First-principles data

DFT-HSE06 predicts that TiNi5 (Cmmm) (-2% uniaxial strain along [001]) has a DOS within ~0.2 eV of EF of 0.476 states/eV per atom, a strain energy per atom of 2.447 meV atom⁻¹ and a uniaxial stress (+ tensile, − compressive) of -3.321 GPa.

optB88-vdW gives RuAuZnSn (F4̄3m) a DOS within ~0.2 eV of EF of 0.796 states/eV per atom and a mean carrier speed at the Fermi energy of 4.292 10⁵ m/s.

GAM gives TiAgZnIn (P4mm) a DOS within ~0.2 eV of EF of 0.659 states/eV per atom and a mean carrier speed at the Fermi energy of 3.530 10⁵ m/s.

SOGGA predicts that Li3Tl (Fm-3m) (at 3 GPa) has a DOS within ~0.2 eV of EF of 0.354 states/eV per atom and a mean carrier speed at the Fermi energy of 9.069 10⁵ m/s.

DFT-PBEsol gives HfZrMo₂Si₂ (I4mm) a DOS within ~0.2 eV of EF of 0.557 states/eV per atom, an arithmetic mean of the Voigt and Reuss shear moduli of 44.88 GPa, a Young's modulus E in the Hill approximation of 124.4 GPa, an elastic stiffness coefficient c11 of 197.8 GPa, an elastic stiffness coefficient c12 of 194.7 GPa and an elastic stiffness coefficient c13 of 129.2 GPa.

optB88-vdW predicts that Zn₅Ag (P4/mmm) has a DOS within ~0.2 eV of EF of 0.281 states/eV per atom.

BEEF-vdW predicts that VTiSiC₃ (P3m1) (at 6 gigapascals) has a DOS within ~0.2 eV of EF of 0.440 states/eV per atom.

rVV10 predicts that 3R-tantalum(IV) sulfide (R3m) (under biaxial strain of +1% in the (0001) plane) has a DOS within ~0.2 eV of EF of 0.850 states/eV per atom, a mean carrier speed at the Fermi energy of 2.373 10⁵ m/s, a strain energy per atom of 3.078 meV atom⁻¹ and a mean in-plane stress σ∥ (positive = tensile) of 2.403 GPa.

MS-B86bl predicts that VRu₂Zn (P4/mmm) (uniaxial [110] strain of -1%) has a DOS within ~0.2 eV of EF of 0.666 states/eV per atom, a mean carrier speed at the Fermi energy of 3.600 10⁵ m/s, a strain energy per atom of 1.387 meV atom⁻¹ and a uniaxial stress (+ tensile, − compressive) of -3.249 GPa.

MS2 gives Au2InZn3 (P-4m2) (remark: doubtful) a DOS within ~0.2 eV of EF of 0.316 states/eV per atom.

DFT (LDA) predicts that manganese monophosphide (Cmcm) has a DOS within ~0.2 eV of EF of 0.734 states/eV per atom and a mean carrier speed at the Fermi energy of 2.031 10⁵ m/s.

DFT-PBEsol gives Ni₃Zn (Pm3̄m) a DOS within ~0.2 eV of EF of 1.045 states/eV per atom, a mean carrier speed at the Fermi energy of 2.453 10⁵ m/s, a spin polarization P close to the Fermi level of -40.17 % and a maximum site-projected spin moment of 0.435 Bohr magnetons.

DFT-PBEsol gives Ag2CoSnS4 (I-42m) (remark: not the ground state) a DOS within ~0.2 eV of EF of 0.460 states/eV per atom, a spin polarization P close to the Fermi level of -58.68 % and a maximum site-projected spin moment of 1.951 Bohr magnetons.

DFT (LDA) gives ZrFeRhGa (F-43m) a DOS within ~0.2 eV of EF of 0.159 states/eV per atom and a mean carrier speed at the Fermi energy of 3.004 10⁵ m/s.

DFT-PBEsol gives B2 VRu (Pm-3m) (-3% biaxial strain in the (111) plane) a DOS within ~0.2 eV of EF of 1.511 states/eV per atom, a mean carrier speed at the Fermi energy of 3.185 10⁵ m/s, a strain energy per atom of 33.34 meV atom⁻¹ and a mean in-plane stress σ∥ (positive = tensile) of -14.27 GPa.

BLYP predicts that Ta2PtPd (Cmmm) has a DOS within ~0.2 eV of EF of 0.752 states/eV per atom and a mean carrier speed at the Fermi energy of 4.922 10⁵ m/s.

Experimentally, unstrained Fe3Ge (Pm-3m) has an ordered moment of 2.2 μB (for Fe, by magnetisation measurements). DFT-HSE06 gives L12 Fe₃Ge (under biaxial strain of +0.8% in the (001) plane) a DOS within ~0.2 eV of EF of 0.325 states/eV per atom, a spin polarization P close to the Fermi level of -24.63 %, a maximum site-projected spin moment of 3.026 Bohr magnetons, a strain energy per atom of 0.525 meV atom⁻¹ and a mean in-plane stress σ∥ (positive = tensile) of 0.949 GPa.

LDA (VWN) predicts that YZrSb2 (R-3m) has a DOS within ~0.2 eV of EF of 0.560 states/eV per atom and a mean carrier speed at the Fermi energy of 4.612 10⁵ m/s.

vdW-DF-cx gives Sc4NbTe4 (C2/m) (on the lattice of Sc4SbTe4) a DOS within ~0.2 eV of EF of 0.569 states/eV per atom.

DFT-r2SCAN gives Rb2Cd2H4ClF (I4/mmm) a DOS within ~0.2 eV of EF of 0.055 states/eV per atom.

DFT-PBEsol predicts that Ca₂PdSn₃ (Cm) has a DOS within ~0.2 eV of EF of 0.460 states/eV per atom, an arithmetic mean of the Voigt and Reuss shear moduli of 25.37 GPa, a Young's modulus E in the Hill approximation of 66.29 GPa, an intraband plasma frequency ωp (isotropic average) of 3.191 eV, a product of resistivity and electron mean free path, averaged over directions of 25.21 10⁻¹⁶ Ω m² and a Poisson's ratio (Voigt–Reuss–Hill average) of 0.306.

rev-vdW-DF2 gives BaCuGa2 (R-3m) a DOS within ~0.2 eV of EF of 0.735 states/eV per atom and a mean carrier speed at the Fermi energy of 4.647 10⁵ m/s.

DFT-r2SCAN predicts that YAgNi (Imma) has a DOS within ~0.2 eV of EF of 0.624 states/eV per atom, an intraband plasma frequency ωp (isotropic average) of 3.895 eV and a product of resistivity and electron mean free path, averaged over directions of 13.94 10⁻¹⁶ Ω m².

N12 predicts that Zr₂CuAl₂ (P4/mbm) (constrained to the Zr₂AuAl₂ lattice) has a DOS within ~0.2 eV of EF of 0.510 states/eV per atom.

WC gives TaPtAl (I4mm) a DOS within ~0.2 eV of EF of 0.315 states/eV per atom and a mean carrier speed at the Fermi energy of 4.310 10⁵ m/s.

DFT-r2SCAN predicts that anti-CdI2-type dititanium monoxide (shear strain of +4.5% between the [112̄0] and [11̄00] directions) has a DOS within ~0.2 eV of EF of 0.326 states/eV per atom, a mean carrier speed at the Fermi energy of 4.088 10⁵ m/s, a strain energy per atom of 10.05 meV atom⁻¹ and a shearing stress of 5.856 GPa.

DFT-PBEsol gives Pb₂GeSi₇ (R3m) a DOS within ~0.2 eV of EF of 0.133 states/eV per atom, an arithmetic mean of the Voigt and Reuss shear moduli of 35.73 GPa, a Young's modulus E in the Hill approximation of 90.82 GPa, an elastic stiffness coefficient c11 of 113.6 GPa, an elastic stiffness coefficient c12 of 46.86 GPa and an elastic stiffness coefficient c13 of 34.50 GPa.

DFT-r2SCAN gives Hf₂Nb₂N₃ (I4/mmm) a DOS within ~0.2 eV of EF of 0.415 states/eV per atom.

DFT (LDA) gives Sr2MgAlIn2 (Cm) (+2.25% uniaxial strain along [010]) a DOS within ~0.2 eV of EF of 0.445 states/eV per atom.

optPBE-vdW predicts that SrLaYAg (P4mm) (constrained to the CaLaYAg lattice) has a DOS within ~0.2 eV of EF of 1.181 states/eV per atom.

DFT-PBEsol gives Ti₄AlSnC₂ (P6̄m2) a DOS within ~0.2 eV of EF of 0.353 states/eV per atom.

r2SCAN+SOC predicts that Ta₃In (P4/mmm) has a DOS within ~0.2 eV of EF of 0.563 states/eV per atom and a mean carrier speed at the Fermi energy of 3.622 10⁵ m/s.